Formula  Space group  System  Method  Result  measured
CsInBr2  R-3m, rhombohedral  ε_biax = +1.5% in the (0001) plane  hybrid DFT (HSE06)  computed min. direct gap 3.752 eV; E(ε) − E(0) 0.882 meV atom⁻¹; mean in-plane stress (negative in compression) 0.218 GPa  -
SiP  P-3m1  -  rev-vdW-DF2  computed min. direct gap 1.893 eV  SiP (Cmc21): band gap = 1.71 eV
TlNbOBr4  C2, monoclinic  under 4 GPa  hybrid DFT (HSE06)  computed min. direct gap 1.791 eV  -
InAl2P2As  I-4m2  -1.5% biaxial strain in the (110) plane  r²SCAN+D4  computed min. direct gap 1.994 eV  -
Ga2BP3  Cmc2_1, orthorhombic  -0.75% axial strain in the [010] direction  hybrid DFT (HSE06)  computed min. direct gap 2.319 eV  -
In2GaP3  I-4m2  -1.5% biaxial strain in the (001) plane  DFT (PBEsol)  computed min. direct gap 0.804 eV  -
cubic GaN  -  -  hybrid DFT (HSE06)  computed min. direct gap 3.042 eV  band gap = 3.23 eV (zincblende, 298 K)
Cu2CdGeS2Se2  Fmm2, orthorhombic  ε_biax = -2.4% in the (001) plane  r²SCAN+rVV10  computed min. direct gap 0.503 eV  -
Bi2Sn2O7  C2/m, monoclinic  under 12 GPa  evGW0@PBEsol  computed min. direct gap 2.830 eV  -
Si3GeTe4I4  P1, triclinic  ε_biax = -0.75% in the (010) plane  sX-LDA  computed min. direct gap 1.002 eV  -
Cu2CdSiS4  Pmn2_1, orthorhombic  -  hybrid DFT (HSE06)  computed min. direct gap 2.345 eV  band gap = 2.45 eV (orthorhombic)
Mg3ZnS2Te2  Pmm2, orthorhombic  -  hybrid DFT (HSE06)  computed min. direct gap 2.697 eV  -
CsNaCdTe2  I-4m2, tetragonal  -  hybrid DFT (HSE06)  computed min. direct gap 1.984 eV  -
LiTaO3  Cmmm, orthorhombic  -  HSE03  computed min. direct gap 4.188 eV  LiTaO3 (R3c): smallest direct gap = 4.9 eV (298 K)
Mg4SnSe2Te3  R3m, rhombohedral  -  hybrid DFT (HSE06)  computed min. direct gap 1.534 eV  -
rocksaline MgMoN2  -  ε_biax = +3% in the (10-10) plane  vdW-DF3-opt1  computed min. direct gap 1.523 eV  -